Computed values

Task: estimate the r2SCAN+U result for VF4 (P21/c).
Answer: mean atomic volume 13 Å³/atom
In the lab, VF4 (P21/c) shows a volume of 12.83 Å³/atom (diffraction).

Task: estimate the DFT-r2SCAN result for Zr2Ti3Sb4Te (P-3m1).
Answer: mean atomic volume 23 Å³/atom

Q: What does DFT-r2SCAN give for CrH3TeO6 (R3)?
A: The mean atomic volume is 9 Å³/atom.

Q: What does DFT-r2SCAN give for NaCu2InI6 (Cm)?
A: The mean atomic volume is 34 Å³/atom.

Q: What does r2SCAN+U give for Mg4Mn5(AsO4)6 (C2)?
A: The mean atomic volume is 12 Å³/atom.

Task: estimate the r2SCANh result for Cu3PSe2S2 (Pmn21).
Answer: mean atomic volume 19 Å³/atom

Q: What does DFT-r2SCAN give for CoZn (Fd-3m)?
A: The mean atomic volume is 12 Å³/atom.

Q: What does r2SCAN+rVV10 give for ScAl3C3 (R3m)?
A: The mean atomic volume is 12 Å³/atom.
As measured, ScAl3C3 (P63/mmc) has a volume of 11.68 Å³/atom (diffraction).

Task: estimate the vdW-DF-cx result for BN (Fmm2).
Answer: mean atomic volume 9 Å³/atom
Experiment gives BN (F-43m) a volume of 5.91 Å³/atom (diffraction).

Q: What does DFT-HSE06 give for MnTe (P4/nmm)?
A: The mean atomic volume is 34 Å³/atom.
Experimentally, MnTe (P63/mmc) has a volume of 25.08 Å³/atom (diffraction).

Q: What does DFT-r2SCAN give for Ba2AlTaO6 (Fm-3m)?
A: The mean atomic volume is 13 Å³/atom.

Q: What does DFT-r2SCAN give for B2 AgCd?
A: The mean atomic volume is 19 Å³/atom.
Experimentally, it has a volume of 18.46 Å³/atom (diffraction).

Q: What does r2SCAN+rVV10 give for K2NaCuCl6 (Fm-3m)?
A: The mean atomic volume is 24 Å³/atom.

Q: What does DFT-r2SCAN give for MoFeB2 (Pnma)?
A: The mean atomic volume is 9 Å³/atom.

Q: What does DFT-PBEsol give for ScMg3 (Pm-3m)?
A: The mean atomic volume is 22 Å³/atom.

Task: estimate the DFT-r2SCAN result for MnRhAs (P-62m).
Answer: mean atomic volume 15 Å³/atom
Experiment gives it a volume of 15.02 Å³/atom (diffraction).

Task: estimate the DFT-r2SCAN result for BeClF (Pna21).
Answer: mean atomic volume 17 Å³/atom

Task: estimate the DFT-HSE06 result for CsBaBiPoO6 (F-43m).
Answer: mean atomic volume 16 Å³/atom

Task: estimate the r2SCAN+rVV10 result for Si2C8PO4(PO4) (P3).
Answer: mean atomic volume 14 Å³/atom

Q: What does DFT-PBE give for YSe2 (P4/nmm)?
A: The mean atomic volume is 23 Å³/atom.

Task: estimate the DFT-r2SCAN result for La2O2(SO4) (C2/c).
Answer: mean atomic volume 14 Å³/atom

Task: estimate the DFT-PBE result for K3CrO4 (I-42m).
Answer: mean atomic volume 21 Å³/atom

Task: estimate the r2SCAN+U+rVV10 result for CsNiCl3 (Pm-3m).
Answer: mean atomic volume 24 Å³/atom
When CsNiCl3 (P63/mmc) is measured, the volume is 25.93 Å³/atom (100 K, diffraction).

Task: estimate the r2SCAN+rVV10 result for Mg3PoSe2 (Cc).
Answer: mean atomic volume 29 Å³/atom